Computed values

ordered Hf0.375Ti0.625Si [Pm, No. 6], +1.5% biaxial (001) strain at constant perpendicular cell length
functional: PBE
remark: doubtful
energy relative to the unstrained cell: 7.151 meV/atom

trigonal BaSi2 [P-3m1]
functional: RPBE
formation energy: -0.31 eV per atom
experiment: BaSi2 (Pnma): formation enthalpy -140 kJ/mol, or -0.484 eV/atom (powder, Knudsen effusion vapour pressures)

NaF [F-43m]
functional: PET-MAD-S 1.6 (machine-learned potential)
shear modulus (Hill average): 6.56 GPa
Young's modulus (Hill average): 18.57 GPa
energy relative to the rocksalt structure: 139.3 meV/atom
Poisson's ratio (Hill average): 0.415
experiment: NaF (Fm-3m): shear modulus 31 GPa (polycrystal, 298 K), Young's modulus 77 GPa (polycrystal, 298 K), Poisson's ratio 0.24 (single crystal, 300 K, isotropic average of handbook single-crystal elastic constants)

TaNb2VC2 [Cm, No. 8], +3.6% strain along [100], no Poisson relaxation
functional: r²SCAN
mean distance to the nearest neighbour: 2.134 Å
shortest distance from Ta to its first shell of neighbours: 2.165 Å
longest distance from Ta to its first shell of neighbours: 2.183 Å

Ba2PtAuAs2 [P-6m2, No. 187], under biaxial strain of -1.5% in the (11-20) plane
functional: PBEsol
density of states within about 0.2 eV of the Fermi level: 0.384 states/eV per atom

CdHgZn2Te4 [R3m, No. 160]
functional: Stillinger-Weber (force field)
volume: 31.0 Å³ per atom

ordered Cs0.5Na0.5F [R-3m, No. 166], +1.5% biaxial (0001) strain at constant perpendicular cell length
functional: PBE
static dielectric constant: 15.9

SnMgO2, 2D sheet, strained -2% along both in-plane axes
functional: LDA
remark: doubtful: it relaxed to a cell whose proportions differ from the given one's by over 8%
ionization energy: 5.32 eV

WRu2 [P-3m1, No. 164]
functional: r²SCAN
lowest optical phonon at the zone centre (negative if imaginary): -86.74 cm⁻¹

Mg3CdCu2Te6 [Pm]
functional: SevenNet-l3i5 (machine-learned potential)
volume: 32.0 Å³ per atom

V3GeN [Cmcm, No. 63], pressure: 5 GPa
functional: LDA
density of states within about 0.2 eV of the Fermi level: 0.750 states/eV per atom

tistarite (titanium(III) oxide)
functional: PBEsol
remark: doubtful
density of states within about 0.2 eV of the Fermi level: 0.409 states/eV per atom

Lu2ScGa9 [P-3m1, No. 164]
functional: PW91
remark: doubtful: it includes the strain energy of another functional's geometry
formation energy: -0.48 eV per atom

CuAlSn2P4 [I-4, No. 82]
functional: PBEsol
hole mass (harmonic mean over directions): 0.149 m_e

SrAl2PbO6 [P4/mmm, No. 123]
functional: PBE
density of states within about 0.2 eV of the Fermi level: 0.534 states/eV per atom

CeAg2P2 [P4/nmm, No. 129]
functional: SCAN
remark: doubtful: it includes the strain energy of another functional's geometry
formation energy: -0.41 eV per atom

B11 TiAg
functional: PBEsol
resistivity times mean free path, ρλ (along c): 18.65 10⁻¹⁶ Ω m²

ScY2N3 [P-3m1, No. 164]
functional: MACE-MPA-0 (machine-learned potential)
shear modulus (Hill average): 133.1 GPa
Young's modulus (Hill average): 318.1 GPa
elastic constant C11: 346.9 GPa
elastic constant C12: 85.94 GPa
elastic constant C13: 81.82 GPa
elastic constant C33: 369.3 GPa

WMo3S6Se2 [P3m1], +1.5% biaxial strain in the (0001) plane
functional: PBE+D3(BJ)
lattice constant a: 3.227 Å
lattice constant c: 24.37 Å
density: 6.210 g/cm³
mean distance to the nearest neighbour: 2.434 Å
shortest distance from S to its first shell of neighbours: 2.409 Å
longest distance from S to its first shell of neighbours: 2.424 Å

Fe2ScIn3S8 [R-3m, No. 166], under biaxial strain of -0.75% in the (0001) plane
functional: PW91
magnetic moment: 0.57 μB per atom

cubic perovskite lead metastannate [Pm-3m, No. 221]
functional: rVV10
shear modulus (Hill average): 81.84 GPa
Young's modulus (Hill average): 207.8 GPa
elastic constant C11: 270.8 GPa
elastic constant C12: 89.72 GPa
elastic constant C44: 76.51 GPa

SnBiSbTe4, 2D sheet
functional: LDA
calculated band gap: 0.66 eV

barium aluminum tantalate (Ba2AlTaO6) [P4/mmm, No. 123]
functional: PBEsol
remark: doubtful
hole mass (harmonic mean over directions): 1.341 m_e

HfZrMo2O8 [P2/m, No. 10]
functional: CHGNet 0.3.0+D3(BJ) (machine-learned potential)
lowest optical phonon at the zone centre (negative if imaginary): -163.3 cm⁻¹